vdW-DF3-opt1 predicts that tetragonal WRu₂Ge [P4/mmm] has an enthalpy of formation of -0.10 eV/atom.
HSE06 gives cubic ordered Ba₀.₅Sr₀.₅NbO₃ [Fm3̄m] (at 7.5 GPa) a lowest zone-center optical phonon frequency (negative if imaginary) of 94.12 1/cm.
HSE06 predicts that tetragonal Zr₂InSn [P4/mmm] has a DOS within ~0.2 eV of EF of 0.431 states/eV per atom, an average electron speed at the Fermi level of 5.997 10⁵ m/s, a G_Hill of 31.90 GPa, an isotropic Young's modulus in the Voigt–Reuss–Hill (VRH) scheme of 86.64 GPa, an elastic stiffness c11 of 183.2 GPa and an elastic stiffness c12 of 45.79 GPa.
PBEsol gives AgCuZnSiTe4 [I-4] a G_Hill of 21.17 GPa, an isotropic Young's modulus in the Voigt–Reuss–Hill (VRH) scheme of 56.22 GPa, an elastic stiffness c11 of 72.53 GPa, an elastic stiffness c12 of 44.13 GPa, an elastic stiffness c13 of 46.03 GPa and an elastic stiffness c33 of 71.96 GPa.
GAM gives Ag2CdGeTe4 [I-4] a V/N of 35.8 Å3/atom.
HSE06 gives Zn3Al [P-1] a calculated Eg of 0.00 eV.
LDA gives hexagonal ScTiIr [P6̄2m] a DOS within ~0.2 eV of EF of 1.183 states/eV per atom.
r2SCAN predicts that trigonal Zr₄CSb₂P [P3̄m1] has an e-ph resistivity at 300 K (I ∥ ab) of 66.21 uOhm cm, a ρph(300 K) along c of 53.31 uOhm cm, an electron-phonon interaction constant lambda of 0.507 and an electronic mean free path at T = 300 K of 4.064 nm.
r2SCAN gives rhombohedral Au₂SnSb₂ [R3̄m] a cell parameter a of 4.149 Å, a c lattice constant of 24.23 Å, a density ρ of 10.43 g/cm3 and a mean nearest-neighbour distance of 2.849 Å.
HSE06 gives hexagonal PdSn [P6₃/mmc] (keeping the AuSn lattice) a calculated Eg of 0.00 eV. Experiment gives unstrained PdSn (B31, Pnma) a band gap of 0 eV (a metal, no gap).
MACE-MPA-0 (machine-learned potential) predicts that monoclinic CaTaNbO₆ [Cm] has a V/N of 14.3 Å3/atom.
evGW@r2SCAN gives trigonal Hg₂Mg₄SeTe₅ [P3m1] (uniaxially strained by -0.8% along [112̄0]) a calculated direct gap Eg,dir of 0.840 eV.
HSE06 gives monoclinic Rb₂PbCd₂Se₄ [C2/m] a calculated Eg of 2.03 eV.
PBEsol predicts that tetragonal Al₄GaNAs₄ [I4̄] has an elastic stiffness c13 of 68.10 GPa, an elastic stiffness c33 of 127.6 GPa, an elastic stiffness c44 of 62.93 GPa, a Poisson's ratio (Voigt–Reuss–Hill average) of 0.273, a Vickers hardness HV from an empirical formula of 7.086 GPa and a polycrystalline longitudinal sound velocity of 5.994 km/s.
PBEsol predicts that hexagonal Ti₄SbN₂S [P6̄m2] has a resistivity ρ at 300 K of 28.4 uOhm cm.
r2SCAN predicts that KInW2O8 [P-3m1] has a V/N of 17.8 Å3/atom. When KInW2O8 (P-3c1) is measured, the volume is 17.56 Å³/atom (diffraction).
r2SCAN gives trigonal NaCaInF₆ [P3] an electron effective mass of 0.58 m0.
M06-SX predicts that PtAl3 [P-3m1] (on the lattice of CuAl3) has a DOS within ~0.2 eV of EF of 0.270 states/eV per atom and an average electron speed at the Fermi level of 10.57 10⁵ m/s.
GFN1-xTB (tight binding) predicts that tetragonal Cu₂ZnCl₄ [P4̄2m] has an electron effective mass of 0.63 m0.
PBEsol predicts that orthorhombic Ga₂AlPSb₂ [Imm2] has a G_Hill of 34.60 GPa, an isotropic Young's modulus in the Voigt–Reuss–Hill (VRH) scheme of 87.26 GPa, a Poisson's ratio (Voigt–Reuss–Hill average) of 0.261, a Vickers hardness HV from an empirical formula of 5.225 GPa and a polycrystalline longitudinal sound velocity of 4.746 km/s.
LDA gives cubic Ba₃InO [Pm3̄m] an enthalpy of formation of -1.37 eV/atom.
HSE06 predicts that cubic Ag₃VTe₄ [P4̄3m] has a calculated Eg of 1.29 eV.
PBEsol+DMFT gives tetragonal Sc₂CoAl₈ [P4/mmm] a maximum long-time d-shell magnetic moment in the paramagnetic phase of 0.067 μB, a highest instantaneous on-site magnetic moment of the d electrons of 1.298 μB and a quasiparticle mass renormalization of 1.055.
PET-OMAD-S (machine-learned potential) predicts that rhombohedral La₃Zn₃Si₂Ge [R32] has a bulk modulus of 75 GPa.